First-principles data

- CaYAuSn (space group F-43m), (110) face, 10.3 Å film: r2SCAN average nearest-neighbour interatomic distance 3.006 angstrom, height difference between the highest and lowest nuclei in the film 8.359 angstrom, separation of the closest pair of atoms 2.924 angstrom
- Sr3NbAl2O9 (space group P-3m1), neutral Sr on the Al site, 45-atom cell: r2SCAN average outward displacement of the defect's nearest neighbors 0.260 angstrom, displacement d_max of the most displaced host atom 0.568 angstrom
- FeSi-type PdAl, As atom occupying a Pd lattice site, 1 in 16: rVV10 average DOS within approximately ±0.4 eV of the Fermi level 0.228 states/eV per atom
- ordered Rb2AlIn0.5Ga1.5 (space group Cm): PBEsol heat of formation -0.08 eV/atom
- ordered Fe3Ga2Si2.5Ge1.5 (space group Amm2): optPBE-vdW average DOS within approximately ±0.4 eV of the Fermi level 0.406 states/eV per atom
- K5H4F (space group Immm), (100) face, 7.8 Å film: HISS calculated energy gap 3.76 eV
- BaSb2AlGaO7 (space group R3): HSE06 atomic volume 17.8 Å^3/atom
- ordered Ta0.5Nb0.5WCo4 (space group P3m1): PBEsol average DOS within approximately ±0.4 eV of the Fermi level 1.473 states/eV per atom
- Nb7Au (space group P4/mmm), neutral Au vacancy, 32-atom cell, Au-rich: PET-OMat-S (machine-learned potential) ΔE_f 2.73 eV
- HfTa7C8 (space group P2/m), neutral Hf-on-Ta antisite (site 1 of 5), 32-atom cell: LDA average DOS within approximately ±0.4 eV of the Fermi level 0.297 states/eV per atom
- Sc4GeSe3 (space group I4/mmm), neutral Sc self-interstitial, 32-atom cell: r2SCAN displacement d_max of the most displaced host atom 1.047 angstrom
- VPt8 (space group I4/mmm), Ti atom occupying a Pt lattice site (next to 10 Pt and 2 V), 1 in 24: PBEsol average DOS within approximately ±0.4 eV of the Fermi level 0.939 states/eV per atom, electron spin polarization in an energy window around E_F 4.50 %, total spin moment per cell 0.585 μB, largest on-site spin moment 0.286 μB
- Cs2PdS2 (space group Immm), P atom occupying a S lattice site, 1 in 14: PBEsol substitution energy 1.63 eV
- C14 HfFe2 (space group P63/mmc): r2SCAN heat of formation -0.24 eV/atom
- Na2CS3 (sodium trithiocarbonate) (space group C2/c), Mg atom occupying a Na lattice site, 1 in 12: r2SCAN unit-cell edge length a 9.968 angstrom, unit-cell edge length b 6.235 angstrom, unit cell dimension c 8.551 angstrom, average distance from the impurity site to the 8 nearest atoms 2.737 angstrom, volume change per atom -1.778 %
- PdTl2F6 (space group P-3m1), (10-10) face, 10.2 Å film: HSE06 IP 7.88 eV
- Al2BP2As (space group I-4m2), (100) face, 3.6 Å film: HSE06 (remark: doubtful: it includes the strain energy of another functional's geometry) surface energy 0.62 J/m2
- RbTlI2 (space group R-3m), (10-10) face, 4.3 Å film: N12-SX calculated direct band gap 2.579 eV
- GaBiO4 (space group Cmmm), (010) face, 10.1 Å film: PBEsol electron affinity (EA) 7.50 eV
- AuRhO2 (space group P63/mmc), (10-10) surface, 5.3 Å film: HSE06 calculated energy gap 0.98 eV
- Co5Cu3Al2 (space group Pm): LDA average DOS within approximately ±0.4 eV of the Fermi level 1.058 states/eV per atom, electron spin polarization in an energy window around E_F -51.61 %, largest on-site spin moment 1.561 μB
- CuFe2S3 (space group Pnma): HSE06 average DOS within approximately ±0.4 eV of the Fermi level 0.363 states/eV per atom
- ScZr3In3 (space group P63/m), (0001) face, 9.8 Å film: r2SCAN average nearest-neighbour interatomic distance 3.017 angstrom, height difference between the highest and lowest nuclei in the film 7.593 angstrom, separation of the closest pair of atoms 2.960 angstrom
- Cu2ZnGeTe4 (space group I-4), Sn substituting for Te, 1 in 16: HSE06 calculated HOMO-LUMO gap 0.000 eV
- Sc4AsSe4 (space group I4/m): PBEsol (remark: without LO-TO splitting) top zone-centre optical mode 256 cm⁻¹
- orthorhombic copper germanate, Ni atom occupying a Cu lattice site, 1 in 6: HSE06 (remark: not the ground state) calculated max. energy gap near E_F 3.148 eV, calculated HOMO-LUMO gap 3.148 eV, total spin moment per cell 7 μB, largest on-site spin moment 1.747 μB [experimental value: undoped CuGeO3 (Pmma): optical gap 3.5 eV (roughly, at an unstated temperature, from the absorption edge)]
- CsBeF3 (space group P212121), (100) face, 9.6 Å film: HSE06 calculated direct band gap 7.791 eV
- La4Au3Ag (space group Pm), Zn substituting for Ag, 1 in 4: r2SCAN average DOS within approximately ±0.4 eV of the Fermi level 0.859 states/eV per atom
- TiMoC2 (space group R-3m), vanadium atom occupying a Mo lattice site, 1 in 7: rMS-RPBEl average DOS within approximately ±0.4 eV of the Fermi level 0.344 states/eV per atom
- Fe2AlSi (space group P4/mmm), (110) face, 3.9 Å film: PBEsol surface energy 2.31 J/m2
- PbHfO3 (lead hafnate) (space group R3c): HSE06 calculated max. energy gap near E_F 4.163 eV, calculated HOMO-LUMO gap 4.163 eV [experimental value: PbHfO3 (perovskite, Pbam): band gap 3.4 eV (optical measurement)]
- Ru4RhAl5 (space group P4/mmm): PET-OMAD-S (machine-learned potential) C44 119.7 GPa, isotropic Poisson ratio (VRH) 0.283, speed of sound (longitudinal, polycrystalline) 6.452 km/s, transverse wave speed c_T in a polycrystalline solid 3.552 km/s, Debye temperature (elastic) 499.5 K